{"compound": "tricalcium tungstate", "space_group": "C2/m", "system": "uniaxially strained by -3% along [100]", "method": "PBEsol", "calculated lowest direct bandgap [eV]": 3.174}
{"compound": "ScBr3", "space_group": "Pm-3m", "observed": "ScBr3 (R-3): optical gap 3.5 eV (p to d band edge, approximate, optical absorption)", "method": "HISS", "calculated lowest direct bandgap [eV]": 4.244}
{"compound": "defect chalcopyrite cadmium indium telluride", "space_group": "I-4", "system": "at 1 GPa", "observed": "CdIn2Te4 (I-4) at ambient pressure: smallest direct gap 1.25 eV (293 K, unpolarized, optical absorption)", "method": "PBEsol+D3", "calculated lowest direct bandgap [eV]": 0.843}
{"compound": "cubic antiperovskite Ca3GeO", "observed": "Ca3GeO (Imma): band gap 0.8 eV (powder, diffuse reflectance)", "method": "HSE06", "calculated lowest direct bandgap [eV]": 0.507}
{"compound": "Al2NP", "space_group": "R3m", "system": "at 7.5 GPa", "method": "r2SCAN0", "calculated lowest direct bandgap [eV]": 1.293}
{"compound": "Sn2SSe3", "space_group": "P-1", "method": "HSE06", "calculated lowest direct bandgap [eV]": 1.226}
{"compound": "Sc2YAl3N6", "space_group": "P3m1", "method": "N12", "calculated lowest direct bandgap [eV]": 1.267}
{"compound": "NaPSe2", "space_group": "R-3m", "method": "LC-ωPBE", "calculated lowest direct bandgap [eV]": 5.608}
{"compound": "LaYTl2S4", "space_group": "P2/m", "system": "(001)-plane biaxial strain: +2.4%, cell clamped out of plane", "method": "r2SCAN", "calculated lowest direct bandgap [eV]": 2.385}
{"compound": "AsNO", "space_group": "P32", "system": "keeping the PNO lattice", "method": "PBEsol", "calculated lowest direct bandgap [eV]": 2.769}
{"compound": "Mg3ZnO4", "space_group": "Cmmm", "system": "under biaxial strain of +2.4% in the (001) plane", "method": "HSE06", "calculated lowest direct bandgap [eV]": 5.011}
{"compound": "HfSnS4", "space_group": "P-3m1", "system": "(0001)-plane biaxial strain: +1.5%, cell clamped out of plane", "method": "HSE06+D3(BJ)", "calculated lowest direct bandgap [eV]": 2.632}
{"compound": "tetragonal BaO2", "space_group": "I4/mmm", "system": "+1.5% shear strain between [001] and [110]", "method": "DSH", "remark": "doubtful: differences from other cells or methods may come from unequal k-meshes, smearings or other settings", "calculated lowest direct bandgap [eV]": 5.465}
{"compound": "Li2AgBiBr6", "space_group": "R3", "system": "(0001)-plane biaxial strain: +3%, cell clamped out of plane", "method": "HSE06", "calculated lowest direct bandgap [eV]": 3.997}
{"compound": "MgAu2Se4", "space_group": "I41/a", "method": "HSE06", "calculated lowest direct bandgap [eV]": 0.850}
{"compound": "Ba2STe", "space_group": "P4/mmm", "method": "DD-RSH-CAM", "calculated lowest direct bandgap [eV]": 2.939}